DFT results

Y3Ir3Sn in Cmcm by GGA-PBEsol → lowest optical phonon at the zone centre (negative if imaginary) 28.20 cm⁻¹
rhombohedral ZnHg3Se2Te2 in R3m, on the lattice of Cd3ZnSe2Te2 by MN12-SX → calculated band gap 0.0 eV
monoclinic C3H6NSb in C2/c, at 4 GPa by LDA → calculated smallest direct gap 3.258 eV
monoclinic Ti3Te4 in C2/m, at 1.5 GPa by r²SCAN → lattice constant a 14.29 Å, lattice constant b 3.810 Å, lattice constant c 7.031 Å, density 6.526 g/cm³, mean distance to the nearest neighbour 2.743 Å, shortest distance from Ti to its first shell of neighbours 2.704 Å
monoclinic Pb3Sn2STe4 in C2/m by r²SCAN (remark: doubtful) → electron effective mass 0.16 electron masses
monoclinic Mo5Ta2 in C2/m by r²SCAN-L (remark: doubtful: it includes the strain energy of another functional's geometry) → formation energy -0.1 eV per atom
tetragonal AlGa4Fe in I4/mcm by MACE-MPA-0 (machine-learned potential) → bulk modulus 70 GPa
tetragonal Co4NbSc3 in P4/mmm by GGA-PBEsol → density of states within about 0.2 eV of the Fermi level 0.801 states/eV per atom, spin polarisation near the Fermi level 13.14 %, largest spin moment on one atom 0.546 μB
BiOI, two-dimensional crystal, +1.5% biaxial strain in its plane by LDA → electron affinity 5.1 eV
triclinic C26H12Se8 in P-1 by PET-MAD-S 1.6+D3(BJ) (machine-learned potential) → bulk modulus 10 GPa
MgZrRuRh in F-43m by GGA-PBEsol → volume 16 Å³ per atom
tetragonal Cr4BC in P4/mbm by GGA-PBEsol → formation energy -0.2 eV per atom
tetragonal Pt2W2TiTa3 in I4mm by LDA → volume 16 Å³ per atom
triclinic C18H12P4 in P-1 by r²SCAN+D3(BJ) → volume 13 Å³ per atom
La3RhS2 in I4/mmm by PET-OMat-S (machine-learned potential) → volume 26 Å³ per atom
CeZnPb in P63/mmc by HSE → density of states within about 0.2 eV of the Fermi level 0.778 states/eV per atom, spin polarisation near the Fermi level 31.00 %, largest spin moment on one atom 1.007 μB
La4Zn2Mg in R-3m by r²SCAN+SOC → formation energy -0.2 eV per atom
MnCo5Ga2 in I4/mmm by GGA-PBEsol → formation energy -0.1 eV per atom
monoclinic BiAgSiSe4 in C2, C2 order by r²SCAN → formation energy -0.3 eV per atom
triclinic C2F6Hg2O6S2 in P-1, at 3 GPa by r²SCAN+D3(BJ) → lowest optical phonon at the zone centre (negative if imaginary) 38.49 cm⁻¹
rhombohedral Al7PAs6 in R3m, +2% biaxial strain in the (0001) plane by r²SCAN → electron effective mass 0.33 electron masses
monoclinic ScO2 in C2/m, -2.4% biaxial strain in the (001) plane by r²SCAN (remark: doubtful) → hole mass (harmonic mean over directions) 2.297 m_e
triclinic MnBa2N3 in P-1, on the lattice of Ca2MnN3 by BEEF-vdW → density of states within about 0.4 eV of the Fermi level 0.327 states/eV per atom
trigonal VMoTe4 in P-3m1, -2% biaxial strain in the (0001) plane by r²SCAN+rVV10 → largest spin moment on one atom 1.166 μB, energy relative to the unstrained cell 9.552 meV/atom, mean in-plane stress, positive in tension -2.998 GPa
rhombohedral TlCs3F4 in R3m by r²SCAN → calculated band gap 4.6 eV
tetragonal Ga2Al2Co3Mn in P4/mmm, P4/mmm order with 25% unlike pairs by MACE-MPA-0 (machine-learned potential) → energy relative to the P4/mmm order with 8% unlike pairs 2.306 meV/atom
K2BaTa2O7 in I4/mmm by SevenNet-0 (machine-learned potential) → shear modulus (Hill average) 51.21 GPa, Young's modulus (Hill average) 130.1 GPa, elastic constant C11 260.6 GPa, elastic constant C12 54.34 GPa, elastic constant C13 43.99 GPa, elastic constant C33 111.9 GPa
orthorhombic MoWO5 in Pmma by GGA-PBEsol → calculated band gap 0.0 eV
monoclinic WTa3B4 in Pm by r²SCAN → density 14.51 g/cm³, mean distance to the nearest neighbour 2.129 Å
monoclinic MoW3Ge2Si6 in Pm, +1% uniaxial strain along [010] by r²SCAN → volume 14 Å³ per atom
Ni6Cu5Al in Immm, -1% uniaxial strain along [010] by EAM (force field) → volume 12 Å³ per atom
orthorhombic GaInS3 in Cmc21 by HSE06+D3 → lattice constant a 3.761 Å, lattice constant b 19.51 Å, lattice constant c 6.151 Å, density 4.132 g/cm³, mean distance to the nearest neighbour 2.326 Å; vs measured: a = 3.811, b = 19.06, c = 6.194 Å (on the paper's own axes)